Compound  Symmetry  Case  Method  Remark  Result  experimental value
V4O7  P-1  -  r2SCAN meta-GGA  -  maximum atomic magnetic moment μ_max 1.29 Bohr magnetons; μ_0M_s 0.64 T; unsigned degree of spin polarisation at E_F 100 %; energy of the lowest non-ferromagnetic order relative to the ferromagnetic state 28 meV per magnetic atom  -
Rb16CuHg7F32  Pmmm  (110) surface  r2SCAN meta-GGA  may be polar  E_surf 0.43 J/m2  -
orthorhombic MgCu₂SiS₄  Pmn2₁, No. 31  (010)-oriented surface  r2SCAN meta-GGA  -  VBM depth below vacuum 5.29 eV  -
orthorhombic ZnIrZr  Cmcm, No. 63  (130)-oriented surface  RPBE  -  ΔE_O (RPBE) -1.32 eV; ΔE_C (RPBE) 2.47 eV; DFT-RPBE ΔΔE_ads(C − O) 3.787 eV  -
YWC2  Pnma  (101) surface  DFT (PBEsol)  -  work function φ 2.59 eV  -
tetragonal Cd₃SiO₅  P4/nmm, No. 129  -  DD-RSH-CAM with spin-orbit coupling  -  calculated band gap 3.75 eV  -
MgGa2SnN4  Pmn21  -  r2SCAN+rVV10  -  density 5.62 g/cm^3; energy relative to competing phases 21 meV per atom; crystal binding energy relative to isolated atoms 4.43 eV atom⁻¹  -
Hf3TiN  C2/m  (11-1) surface  r2SCAN meta-GGA  -  E_surf 1.91 J/m2  -
Bi7RhBr8  P21/c  interstitial Fe  r2SCAN+rVV10, against HSE06's band edges  -  E_C − E_D 0.62 eV; acceptor ionization energy 0.68 eV; trap depth of the deepest defect level, relative to the nearest band edge 0.64 eV  -
Cu5Si  P-62m  -  DFT (PBEsol)  -  weighted surface energy γ̄ (Wulff shape) 1.53 J/m2; area fraction of the dominant facet family in the Wulff shape 43 %; degree of flatness of the equilibrium particle shape 1; elongation ratio of the Wulff shape 1.1; equilibrium crystal shape (ECS) sphericity Ψ 0.93; formation energy of a 5-nanometer particle 0.050 eV atom⁻¹  -
orthorhombic Mg₃Li₁₃  Amm2, No. 38  -  r2SCAN+rVV10  37% if the elements aren't told apart  area fraction of the dominant facet family in the Wulff shape 17 %  -
zinc blende CoO  -  -  r2SCAN meta-GGA  -  maximum atomic magnetic moment μ_max 2.28 Bohr magnetons; μ_0M_s 0.00 T; energy of the lowest non-ferromagnetic order relative to the ferromagnetic state -140 meV per magnetic atom  CoO (rock salt, Fm-3m): ordered moment = 3.8 μB (for Co)
L12 Ir₃Ta  -  (110)-oriented surface  r2SCAN meta-GGA  -  work function φ 4.43 eV  -
monoclinic Ni₂₄CdSr₂₃O₇₂  Cm, No. 8  -  r2SCAN+U  -  V/N 12.0 Å^3/atom  -
triclinic Ca₇MgO₁₆  P1, No. 1  (011)-oriented surface  DFT (PBEsol)  -  E_surf 0.69 J/m2  -
triclinic CuGe₁₅Te₈Se₈  P1, No. 1  -  r2SCAN meta-GGA  -  density 5.57 g/cm^3; energy relative to competing phases 69 meV per atom; crystal binding energy relative to isolated atoms 3.23 eV atom⁻¹; D(E_F) 0.16 per eV per atom  -
SiTe  Cmc21  -  optB86b-vdW  -  degree of flatness of the equilibrium particle shape 2.569; area fraction of the dominant facet family in the Wulff shape 53 %; weighted surface energy γ̄ (Wulff shape) 0.36 J/m2  -
cubic ZnTi₆Sb  Pm3̄, No. 200  -  DFT (PBEsol)  -  formation energy from the elements -0.27 eV atom⁻¹  -
cubic PtMgLiSb  F4̄3m, No. 216  -  r2SCAN+rVV10  -  compression modulus 98 GPa  -
rhombohedral MoYO₃  R3̄, No. 148  -  r2SCAN+U  -  density 5.80 g/cm^3; energy relative to competing phases 78 meV per atom  -
rhombohedral Cr₃Mg₂DyS₈  R3̄m, No. 166  -  r2SCAN+rVV10  4f moments left out  maximum atomic magnetic moment μ_max 2.78 Bohr magnetons; μ_0M_s 0.00 T; energy of the lowest non-ferromagnetic order relative to the ferromagnetic state -3 meV per magnetic atom  -
monoclinic CeK₂O₃  C2/m, No. 12  -  r2SCAN meta-GGA  -  G 33 GPa; Young's modulus (Y) 84 GPa  -
monoclinic AlCl₃  C2/m, No. 12  (110)-oriented surface  r2SCAN+rVV10  -  E_surf 0.27 J/m2  -
triclinic Zn₄Cd₈Mg₄Te₁₅Se  P1, No. 1  -  HSEsol  -  calculated band gap with SOC 1.72 eV; density 5.32 g/cm^3; energy relative to competing phases 20 meV per atom  -
monoclinic AlZn₅Ni₆  C2/m, No. 12  -  r2SCAN meta-GGA  -  compression modulus 171 GPa  -
cubic Al₃GaSb₄  P4̄3m, No. 215  zinc dopant on a gallium site  a hydrogen-like model (on r2SCAN+rVV10's band mass)  a hydrogen-like estimate  acceptor ionization energy 0.04 eV; trap depth of the deepest defect level, relative to the nearest band edge 0.04 eV  -
Na2Se2O7  P-1  -  r2SCAN meta-GGA  -  density 3.41 g/cm^3; energy relative to competing phases -9 meV per atom; crystal binding energy relative to isolated atoms 3.60 eV atom⁻¹  -
orthorhombic MoS₅  Cmcm, No. 63  -  rev-vdW-DF2  -  V/N 20.3 Å^3/atom  -
monoclinic TaTi₅C₃  C2/m, No. 12  -  r2SCAN meta-GGA  -  formation energy from the elements -0.70 eV atom⁻¹  -
Rh18Zn10SnB8  Amm2  no spin  r2SCAN meta-GGA  -  V/N 12.3 Å^3/atom  Rh18Zn10SnB8 (P4/mbm): volume = 12.20 Å³/atom (diffraction)
Sc3HfSi8  Pmm2  -  r2SCAN meta-GGA  -  V/N 16.6 Å^3/atom  -
monoclinic Ga₂CuBa₃  C2/c, No. 15  -  DFT (PBEsol)  -  G 13 GPa; Young's modulus (Y) 33 GPa  -